Calculated properties

PbSnAs2 in R3m, -0.8% biaxial strain in the (0001) plane by SevenNet-l3i5+D3(BJ) (machine-learned potential) -> mean atomic volume 33 Å3/atom
W2MoO9 in Cmmm, +1% biaxial strain in the (001) plane by MACE-MPA-0 (machine-learned potential) -> mean atomic volume 16 Å3/atom
Ag2Y in P6/mmm by r2SCAN -> softest optical mode frequency at q = 0 (negative if unstable) 71.79 cm^-1
Si2CGe in P3m1, (10-10)-plane biaxial strain: -2% by GFN1-xTB (tight binding) -> mean atomic volume 16 Å3/atom
SrAl2SnO6 in R32 by SevenNet-l3i5+D3(BJ) (machine-learned potential) -> enthalpy of formation -2.6 eV atom⁻¹
Mo2W3 in C2/m, (001)-plane biaxial strain: +1.6% by r2SCAN -> electronic DOS in a window of about ±0.2 eV centered on the Fermi energy 0.471 states/eV per atom, energy relative to the unstrained structure 13.03 meV atom⁻¹, average in-plane normal stress (+ tensile, − compressive) 8.256 GPa
Ga2InN3 in C2221 by r2SCAN -> mean atomic volume 13 Å3/atom
Zn3Cd3MgO7 in Cm, uniaxial [001] strain of -1.6% by PBE -> mean atomic volume 14 Å3/atom
Ge5Sn in I-4m2 by GFN1-xTB (tight binding) -> mean atomic volume 26 Å3/atom
Ti2N2O in Cc by HSE06 -> calculated smallest valence-to-conduction band gap at the same k-point 2.473 eV
cubic ZrBaO3 in Pm-3m by SevenNet-l3i5 (machine-learned potential) -> mean atomic volume 15 Å3/atom [experiment: volume = 14.73 Å³/atom (diffraction)]
1T-VTe2 in P-3m1 by vdW-DF-C09 -> mean atomic volume 25 Å3/atom [experiment: VTe2 (C2/m): volume = 24.47 Å³/atom (diffraction)]
In4AuAg3N4I4 in C2, uniaxial [010] strain of +1.2% by PBE -> mean atomic volume 25 Å3/atom
HgCd2MgSe4 in Cm by PBE+D3(BJ) (remark: doubtful: it includes the strain energy of another functional's geometry) -> enthalpy of formation -0.6 eV atom⁻¹
SnZnO3 in R32 by PBE+D3(BJ) -> conduction-band effective mass 0.16 mₑ
BiAuO2 in P4mm, keeping the AgBiO2 lattice by vdW-DF2 -> total density of states (TDOS) at E_F 0.184 states/eV per atom, mean Fermi velocity ⟨v_F⟩ 1.924 10⁵ m/s
Cd2STe in R3m, uniaxial [1-100] strain of +1% by PBE -> mean atomic volume 32 Å3/atom
SnSi2 in Fm-3m by PET-OMat-S (machine-learned potential) -> energy relative to the I-4m2 phase 594.2 meV atom⁻¹
MgI2O6 in P21, +4.5% [010]/[001] shear strain by LDA (remark: doubtful) -> directionally averaged hole effective mass (harmonic mean) 2.236 mₑ
NbBiPb2O6 in I4/m by r2SCAN -> conduction-band effective mass 0.41 mₑ
ideal beta-cristobalite GeO2 by HSE06 -> calculated band gap 5.2 eV [experiment: GeO2 (amorphous): optical gap = 5.6 eV (absorption edge, fused glass)]
AlScLa2O6 in R-3, (0001)-plane biaxial strain: -0.8% by SevenNet-l3i5+D3(BJ) (machine-learned potential) -> energy relative to the unstrained structure 1.758 meV atom⁻¹, average in-plane normal stress (+ tensile, − compressive) -2.943 GPa
Nb2Ta2Si3Ge in Pm, (001)-plane biaxial strain: -1.5% by PET-OMat-S (machine-learned potential) -> energy relative to the unstrained structure 3.142 meV atom⁻¹, average in-plane normal stress (+ tensile, − compressive) -2.087 GPa
beta-InSe, at 2 GPa by PBE+D4 -> mean atomic volume 28 Å3/atom